formula  space group  system  theory  remark  result  measured
Cd<sub>5</sub>PbS<sub>2</sub>Se<sub>4</sub>  Cm  -  MACE-MPA-0 (machine-learned potential)  without LO-TO splitting  maximum zone-center phonon frequency (no LO-TO splitting) 242 cm-1  -
Si4CSn3  Pm  at 0.5 GPa  DFT-PBEsol  -  average volume per atom 21.5 Å3/atom  -
rock-salt YSb  Fm-3m  -  PW91  -  N(E) within ~0.2 eV of E<sub>F</sub> 0.141 states/eV per atom  -
TaK<sub>2</sub>SbO<sub>6</sub>  P4/mmm  +3% uniaxial strain along [110], other dimensions held  rSCAN  -  electron band mass 0.24 m_e  -
PbZnEr  F-43m  +1.5% biaxial strain in the (001) plane  DFT (LDA)  not the ground state  magnetic moment per atom 0.74 μ_B/atom  -
YB12  Fm-3m  on the lattice of ZrB12  rSCAN  doubtful  N(E) within ~0.4 eV of E<sub>F</sub> 0.070 states/eV per atom  -
Ga<sub>2</sub>CdGeN<sub>4</sub>  I-4  +1.5% biaxial strain in the (001) plane, other dimensions held  DFT-PBEsol  -  ⟨d<sub>NN</sub>⟩ 1.962 angstrom; shortest Ge–X distance (X in the first shell) 1.904 angstrom; maximum distance from Ge to its first-shell neighbors 1.904 angstrom  -
HfBa<sub>2</sub>O<sub>4</sub>  I4/mmm  at 4 GPa  DFT-PBE  -  lowest zone-centre optic mode frequency (negative when imaginary) 91.49 cm-1; mean electronic dielectric constant ε<sub>∞</sub> 4.390  -
MgZn5O6  P3m1  -1% uniaxial strain along [1-100]  DFT-PBEsol  -  calculated band gap 0.95 eV  -
W<sub>3</sub>Ti<sub>3</sub>C<sub>5</sub>  Cm  +2.4% biaxial strain in the (001) plane, other dimensions held  DFT-PBEsol  -  N(E) within ~0.4 eV of E<sub>F</sub> 0.378 states/eV per atom; E<sub>strain</sub> 22.52 meV/atom; mean biaxial stress (tension positive) 13.04 GPa  -
AlCuLa<sub>4</sub>O<sub>8</sub>  C2/m  +1.2% biaxial strain in the (010) plane  PBE+U  doubtful  hole effective mass (harmonic mean over directions) 1.870 m_e  -
Cd<sub>2</sub>CaP<sub>2</sub>  P-3m1  at 1.5 GPa  DFT-HSE06  -  calculated band gap 1.74 eV  Cd2CaP2 (P-3m1) at ambient pressure: band gap = 1.58 eV (powder, photoluminescence)
perovskite MgGeO3  Pnma  -  SevenNet-l3i5 (machine-learned potential)  -  average volume per atom 9.6 Å3/atom  MgGeO3 (C2/c): volume = 10.88 Å³/atom (293 K, diffraction)
Sn6Ge2SSe5Te2  Pm  -  DFT-PBEsol  -  formation enthalpy -0.33 eV per atom  -
W<sub>4</sub>As<sub>3</sub>Te<sub>2</sub>Cl<sub>3</sub>  Pm  -  PET-MAD-S 1.6 (machine-learned potential)  doubtful: it includes the strain energy of another functional's geometry  formation enthalpy -0.11 eV per atom  -
InB<sub>3</sub>N<sub>2</sub>As<sub>2</sub>  R3m  -  DFT-PBEsol  -  ρ<sub>calc</sub> 5.508 g/cm3; ⟨d<sub>NN</sub>⟩ 1.883 angstrom; lattice constant a 3.255 angstrom; unit cell dimension c 32.04 angstrom; mean In-site bond distance (CN = 4) 2.112 angstrom  -